[DFT-PBE] wurtzite CdS in P63mc, +6.75% shear strain between [0001] and [1-100]: lowest optical phonon at the zone centre (negative if imaginary) = 42.93 cm⁻¹
[PBE+D3(BJ)] HfMoS4 in P-6m2, hexagonal: volume = 19.2 Å³ per atom
[DFT-r2SCAN] ThCu2Sn2 in P4/nmm, tetragonal, (001) in-plane biaxial strain of -2%: strain normal to the (001) plane = 2.232 %
[PW91] FePtPdNi in Pmmm, orthorhombic: density of states within about 0.2 eV of the Fermi level = 0.854 states/eV per atom, mean Fermi velocity = 3.013 10⁵ m/s, spin polarisation near the Fermi level = -57.67 %, largest spin moment on one atom = 3.221 μB
[optB86b-vdW] Co4GeTi in P-6m2, hexagonal: density of states within about 0.2 eV of the Fermi level = 1.070 states/eV per atom, largest spin moment on one atom = 0.000 μB
[DFT-HSE06] lithium oxide in Pn-3m, cubic: computed smallest direct gap = 4.647 eV
[PBE+U] Na2LiFeF6 in P-3m1, trigonal: volume = 13.1 Å³ per atom
[DFT-PBE] niobium phosphide in F-43m, cubic: density of states within about 0.2 eV of the Fermi level = 1.095 states/eV per atom, mean Fermi velocity = 2.841 10⁵ m/s, energy relative to the I41md structure = 956.7 meV/atom
[DFT-PBEsol] GeHfO4 in P-3m1, P3m1 order with 25% unlike pairs: energy relative to the P-6m2 order = 93.11 meV/atom
[DFT-PBE] zirconium titanate in P-4m2, tetragonal (remark: doubtful: it includes the strain energy of another functional's geometry): formation energy = -3.10 eV per atom [observed: ZrTiO4 (alloy, Pbcn): formation enthalpy = -2024 kJ/mol (298.15 K, oxide-melt solution calorimetry)]
[PET-OMAD-S (machine-learned potential)] HfSnO4 in Cmmm, orthorhombic, uniaxial [100] strain of +1.2%: energy relative to the unstrained cell = 1.790 meV/atom, uniaxial stress, positive in tension = 3.858 GPa
[DFT (LDA)] gallium(II) sulfide, isolated sheet: ionization potential = 6.41 eV
[DFT-PBEsol] Ti3Cr2N5 in C2/m, monoclinic, (010) in-plane biaxial strain of +0.8%: longest distance from Ti to its first shell of neighbours = 2.155 Å, strain normal to the (010) plane = -0.377 %
[DFT-PBEsol] dinickel germanide in P6_3/mmc, hexagonal, fixed Ni2Si cell: largest spin moment on one atom = 0.000 μB
[PET-OMAD-S (machine-learned potential)] D019 yttrium trialuminide, (0001) in-plane biaxial strain of -1.2%: volume = 18.8 Å³ per atom
[DFT-PBEsol] Pb2Hg3Se5 in I-4m2: density = 7.217 g/cm³, mean distance to the nearest neighbour = 2.743 Å, lattice constant a = 4.442 Å, lattice constant c = 32.91 Å, mean distance from the Se site to its 4 nearest neighbours = 2.769 Å